Calculated properties

According to AM05, Ga3NP2 (space group Imm2) has a calculated Eg^dir of 0.361 eV. According to mBEEF, NbO6Pb2Sc (space group P4/mmm) has a calculated Eg^dir of 1.896 eV. Experimentally, NbO6Pb2Sc (alloy, Pm-3m) has a band gap of 3.2 eV (optical absorption edge).